Benchmark for CaCrO4 (I41/amd)

Volume. Calculations give 13.62 Å³/atom with r2SCAN+U, 14.54 Å³/atom with vdW-DF2, 12.87 Å³/atom with LDA, 14.26 Å³/atom with SevenNet-0 (machine-learned potential), 13.43 Å³/atom with r2SCAN+rVV10, 14.71 Å³/atom with rMS-RPBEl, 13.53 Å³/atom with PBEsol, 13.53 Å³/atom with r2SCANh, 13.73 Å³/atom with HSE06, 13.62 Å³/atom with r²SCAN, 14.13 Å³/atom with PBE, 13.49 Å³/atom with PBEsol+U, 14.42 Å³/atom with MACE-MPA-0 (machine-learned potential) and 14.18 Å³/atom with PET-OMat-S (machine-learned potential). In the lab it is 13.89 Å³/atom (diffraction).

Density. Calculations give 3.17 g/cm³ with r²SCAN, 3.15 g/cm³ with HSE06, 3.24 g/cm³ with HSE06+D3, 3.22 g/cm³ with r2SCAN+rVV10, 3.05 g/cm³ with PBE, 3.191 g/cm³ with PBEsol, 3.19 g/cm³ with r2SCANh and 3.17 g/cm³ with r2SCAN+U. In the lab it is 3.12 g/cm³.